Simulation summary

Formula	Symmetry	measured	Method	Remark	Calculated VBM–CBM gap [eV]
Na₂LiPS₄	No. 111	-	HSE06 hybrid DFT	-	4.42
NaNH₂	No. 82	-	HSE06 hybrid DFT	-	3.46
GaAl₂P₃	No. 115	-	r2SCANh	-	2.32
CuAlCl₄	No. 82	CuAlCl4 (P-42c): optical gap = 4.3 eV (powder, diffuse reflectance edge)	HSE06 hybrid DFT	-	4.69
MgHfF₆	No. 225	-	DD-RSH-CAM with spin-orbit coupling	-	14.51
MgHfN₂	No. 166	-	DD-r2SCANH with spin-orbit coupling	-	2.43
Ta₃O₄	No. 162	-	HSE06 hybrid DFT	-	1.59
CsZnAs	P63/mmc	-	HSEsol	-	1.08
Sr2Ag3Bi3S8	R-3m	-	HSE06 hybrid DFT	-	1.32
TlCdBr₃	No. 63	-	DD-RSH-CAM with spin-orbit coupling	-	4.54
CaHBO₃	No. 4	-	r2SCAN meta-GGA	-	5.23
SmZn₃N₃	No. 156	-	r2SCAN meta-GGA	4f levels left out	1.05
Ba₂Lu₂S₅	No. 36	-	HSE06 hybrid DFT	-	2.27
KHB₂O₄	No. 1	-	HSE06 hybrid DFT	-	6.20
KGeON	Pca21	-	HSEsol	-	4.59
NaH₂BS₃O₁₂	No. 5	-	HSE06 hybrid DFT	-	8.11
NaCuSe	P4/nmm	-	an optimally tuned hybrid with spin-orbit coupling	-	1.49
I₆BrCl	No. 1	-	HSE06+D3	-	1.78
TlLaOSe	No. 12	-	r2SCAN meta-GGA	-	1.39
KHoO₂	No. 166	-	HSE06 hybrid DFT	4f levels left out	5.60
TlNO3	Pnma	-	HSE06 hybrid DFT	-	4.38
Ba₂AgBSe₄	No. 21	-	HSE06 hybrid DFT	-	1.63
Mg₃AsP	No. 164	-	HSE06 hybrid DFT	-	1.70
Cs2MgHgF6	Fm-3m	-	DD-RSH-CAM with spin-orbit coupling	-	8.44